Computed values

Crystal; Symmetry; System; Functional; Remark; Calculated smallest direct gap [eV]; lab value
monoclinic ordered ZnHf₀.₅Ti₀.₅O₃; C2/m; -; RPBE+U; -; 3.004; -
tetragonal ordered Hf₀.₅Zr₀.₅GeO₄; I-4m2; -; PBE; -; 4.329; -
rhombohedral ordered InTe₀.₂₅Se₀.₅S₀.₂₅; R3m; -0.75% isotropic strain within the (0001) plane; PBE+D3(BJ); -; 0.364; -
spinel MgO₄Rh₂; Fd-3m; -; PBEsol; -; 1.056; -
FeSi-type ruthenium monosilicide; P2₁3; at 4.5 GPa; r2SCAN; -; 0.399; RuSi (P213) at ambient pressure: band gap = 0.31 eV (activated resistivity)
rhombohedral Al₂CaO₆Ti; R32; -; PBEsol; -; 2.260; -
trigonal indium(III) oxide (In₂O₃); P-3m1; -; GW (G₀W₀@PBE); -; 1.434; In2O3 (cubic, Ia-3): band gap = 2.8 eV (direct)
CdZn3S4; P3m1; -; PBEsol; -; 1.398; Cd0.25Zn0.75S (alloy, P63mc): band gap = 3.2 eV (film, optical absorption)
trigonal AlGa₂Sb₃; P3m1; -; PBE+D3(BJ); -; 0.259; -
orthorhombic ordered Sn₀.₂₅Si₀.₇₅O₂; Fmm2; -; HSE06@PBE; -; 5.479; -
monoclinic MgO₆Zn₅; Cm; -; vdW-DF-cx; -; 1.256; -
LaYAl2O6; I-42m; -1% biaxial strain in the (001) plane; PBE; -; 3.596; -
tetragonal O₆PbSnSr₂; P4/mmm; at 5 GPa; PBEsol; doubtful: two programs disagree under PBEsol; 0.282; -
cubic ordered Al₀.₇₅In₀.₂₅N; P-43m; -; PBEsol; -; 2.376; -
Ta3VO10; Pm; +0.75% biaxial strain in the (100) plane; r2SCANh; -; 2.711; -
h-boron nitride; P6₃/mmc; (0001) biaxial strain, ε_∥ = +3%, ε_⊥ = 0; GW (G₀W₀@PBEsol); -; 4.767; BN (hexagonal (h-BN), P63/mmc): smallest direct gap = 6.4 eV (film, 300 K, photocurrent spectroscopy)
monoclinic HfSSe; P2/m; (100) biaxial strain, ε_∥ = +2.25%, ε_⊥ = 0; PBE+D3(BJ); -; 0.759; -
trigonal AsCdIZn; P3m1; -; PBEsol+D3(BJ); -; 0.407; -
Ge2Sc2Se5; P-3m1; on the lattice of Ge2Ga2Se5; r2SCAN+rVV10; -; 0.918; -
trigonal AlGa₂In₃N₆; P3m1; -; HSE06@PBE; -; 1.062; -
monoclinic ordered Si₀.₅Ge₀.₅; Cm; -; HSE06@PBE; -; 1.214; -
palmierite-type Ba3Nb2O8; R-3m; +5.4% shear strain between [0001] and [1-100]; PBEsol; -; 4.692; -
trigonal ordered Sc₀.₂₅In₀.₇₅N; P3m1; -; HSE06; -; 1.555; -
trigonal ordered In₀.₂₅Ga₀.₇₅Se₀.₇₅S₀.₂₅; P3m1; +1.2% isotropic strain within the (0001) plane; HSE06@PBE; -; 1.229; -